Computed values

Y6In2O (space group Fm-3m) by DFT (PBEsol) → density of states within about 0.2 eV of the Fermi energy 0.833 states/eV per atom, Hill shear modulus 38.05 GPa, Young's modulus (Voigt–Reuss–Hill average) 95.94 GPa, C11 109.6 GPa, C12 45.41 GPa, C44 42.65 GPa
trigonal SSe5Sn2Zr (space group P3m1) by rVV10 (remark: doubtful) → hole eff. mass (directional harmonic avg.) 0.575 m0
cubic Hf3Sn (space group Pm-3m) by HSE12 → calculated electronic band gap 0.00 eV
cubic Ac2FeNaSe6 (space group Fm-3m) by optB88-vdW → magnetic moment per atom 0.25 Bohr magnetons per atom
CoO (space group F-43m), spins up-up-down-down by DFT (PBEsol) → mean nearest-neighbor separation 1.884 Å
trigonal HgMgS3Zn (space group P3m1) by DFT (PBEsol) → average electron effective mass 0.13 m0
Pd5Cd (space group C2/m) by PET-OMat-S (machine-learned potential) → bulk modulus B0 142 GPa
trigonal In2Ni3 (space group P-3m1), on the lattice of Ag3In2 by DFT (PBEsol) → magnetic moment per atom 0.06 Bohr magnetons per atom
tetragonal Hf2PtW (space group P4/mmm) by RPA@r2SCAN → E_form -0.53 eV atom⁻¹
tetragonal Cr4Ta3 (space group I4/mmm) by DFT (r2SCAN) → V/N 14.2 Å3/atom
orthorhombic BeGe2HgP4 (space group Fmm2) by DFT (PBEsol) → V/N 19.4 Å3/atom
orthorhombic C6H15Cl3CuN2O (space group Pna21), at 0.5 GPa by rVV10 → calculated electronic band gap 0.76 eV
monoclinic C2H4O2SSe (space group Pc), -3% uniaxial strain along [010] by rVV10 → V/N 11.5 Å3/atom [measured: unstrained C2H4O2SSe (Pc): volume = 11.87 Å³/atom (173 K, diffraction)]
cubic FeO6Pb2Sb (space group Fm-3m) by hybrid DFT (HSE06) (remark: not the ground state) → magnetic moment per atom 0.50 Bohr magnetons per atom
orthorhombic GaPd6Zr (space group Amm2) by DFT (PBEsol) → V/N 15.0 Å3/atom
trigonal Co3MoRu6 (space group P3m1) by hybrid DFT (HSE06) → density of states within about 0.2 eV of the Fermi energy 0.527 states/eV per atom, spin polarization near the Fermi level 3.67 %, highest spin magnetic moment among all atomic sites 2.271 μB
tetragonal AlBiHfPt2Zr (space group I-4), -1% uniaxial strain along [001] by vdW-DF → calculated smallest direct gap 0.910 eV
tetragonal CrPd4W (space group P4/mmm), on the lattice of WMoPd4 by DFT (r2SCAN) → density of states within about 0.2 eV of the Fermi energy 0.953 states/eV per atom
tetragonal Co3O8Sr2Y (space group I4/mcm) by DFT (r2SCAN) → highest spin magnetic moment among all atomic sites 2.790 μB
tetragonal Al4GePt (space group P4/mmm) by PET-OMat-S (machine-learned potential) (remark: without LO-TO splitting) → top zone-centre optical mode 299 cm⁻¹
tetragonal Ca2O4Ti (space group P4122), +1.5% uniaxial strain along [001], other dimensions held by DFT (PBEsol) → average electron effective mass 1.36 m0
hexagonal Bi2CaTl2 (space group P63/mmc) by HISS → density of states within about 0.2 eV of the Fermi energy 0.130 states/eV per atom
trigonal Se4TaTi (space group P-3m1) by r2SCAN+D3(BJ) → E_form -1.11 eV atom⁻¹
tetragonal Br5Hf2O (space group I4/mmm) by SCAN+rVV10 → density of states within about 0.2 eV of the Fermi energy 0.339 states/eV per atom